| formula | space group | case | expt. | theory | remark | net magnetization [μ_B/atom] |
|---|---|---|---|---|---|---|
| Fe5Sn | Cmmm | - | - | r²SCAN | - | 2.23 |
| CoRhF6 | R-3 | - | - | GGA-PBEsol | - | 0.50 |
| Mn2Fe3Al4 | P-3m1 | - | - | HSE | doubtful | 1.16 |
| Ag3Mn3VS8 | R-3m | on the lattice of Ag3Mn3VSe8 | - | HLE17 | - | 0.87 |
| U4ReOsAl6 | P-3m1 | +4.5% uniaxial strain along [0001], other dimensions held | - | DFT-LDA | - | 0.60 |
| RbCrSnSe4 | P1 | P1 order with 67% unlike pairs | - | MGGAC | - | 0.43 |
| BaAg2VTeS2Se | P1 | keeping the BaAg2HfTeS2Se lattice | - | GGA-PBEsol | - | 0.12 |
| Ti3Ru | Fm-3m | under an applied pressure of 10 GPa | - | r2SCAN+SOC | - | 0.67 |
| CoCu | P3m1 | at 2 GPa | - | WC | - | 0.77 |
| In5MnPt6 | Immm | - | - | HSE | - | 0.40 |
| LaCeNi2Bi2 | P-4m2 | - | - | r²SCAN | - | 0.16 |
| NpAl3 | Pm-3m | uniaxial strain ε = +1.5% along [110] | - | r²SCAN | not the ground state | 0.90 |
| MnPdNi | C2/m | under an applied pressure of 5 GPa | - | GGA-PBEsol | - | 1.46 |
| MnAl | Pm-3m | spins tetrahedral | - | DFT-LDA | - | 0.00 |
| HgMnF6 | C2/m | - | - | SCAN+rVV10 | - | 0.38 |
| TaFeAgO6 | P312 | - | - | GGA-PBEsol | - | 0.27 |
| LiHoO2 | R-3m | - | - | r²SCAN | - | 1.00 |
| SrNiMnGe2 | I-4m2 | -1.5% (110) biaxial strain | - | GGA-PBEsol | - | 0.54 |
| UFe2Ge2 | I4/mmm | uniaxial strain ε = +1% along [001] | - | GGA-PBEsol | doubtful | 0.17 |
| Nb2VMn3 | P63/mmc | spins 120° order | - | WC | doubtful | 0.00 |
| Fe3Ir2PdNi6 | Pmm2 | - | - | HSEsol | - | 1.38 |
| Pt7Ni3 | C2/m | ferromagnetically ordered | - | BEEF-vdW | - | 0.37 |
| Co3GeSi | Cmcm | -2.4% (001) biaxial strain | - | GGA-PBEsol | - | 0.25 |
| VClBr3 | Pmn21 | at 2 GPa | - | OFR2 | - | 0.20 |
| IrMn7 | Fm-3m | +0.5% uniaxial strain along [001] | - | r²SCAN | - | 3.47 |
| Ca2Cr2O5 | P4/mmm | keeping the Ca2Ti2O5 lattice | - | OFR2 | - | 0.67 |
| ZrVSnS6 | P3m1 | - | - | r2SCAN0 | - | 0.11 |
| CrV2CN2 | Fmmm | +1% (001) biaxial strain | - | GGA-PBEsol | - | 0.00 |
| Li2MnZrSe4 | P2/m | spins ferromagnetic | - | SOGGA | - | 0.61 |
| Rh3Co5 | I-4m2 | - | - | rMS-RPBEl | - | 1.44 |
| L10 PtFe | P4/mmm | -0.8% (001) biaxial strain | unstrained PtFe (P4/mmm): net moment 1.7 μB/atom | GGA-PBEsol | not the ground state | 0.00 |
| MnFePtCo | Imm2 | uniaxial strain ε = -3.6% along [100] | - | GGA-PBEsol | - | 0.00 |